First-principles data

ZrMoS3Te [P3m1], at 4 GPa
functional: r2SCAN+D3(BJ)
calculated band gap: 0.00 eV

antifluorite Mg2Si, -2% (111) biaxial strain
functional: r2SCAN0
calculated smallest direct gap: 3.462 eV
energy relative to the unstrained cell: 8.394 meV/atom
mean in-plane stress, positive in tension: -3.218 GPa
observed: unstrained Mg2Si (Fm-3m): smallest direct gap = 2.17 eV (roughly, at 77 K, by reflectivity)

Co3N [P6322], -2.25% biaxial strain in the (11-20) plane
functional: r²SCAN
remark: doubtful; without LO-TO splitting
top optical phonon: 587 cm-1

GeIBr2 [C2/m], at 8 GPa
functional: PET-OMat-S+D3(BJ) (machine-learned potential)
remark: without LO-TO splitting
top optical phonon: 328 cm-1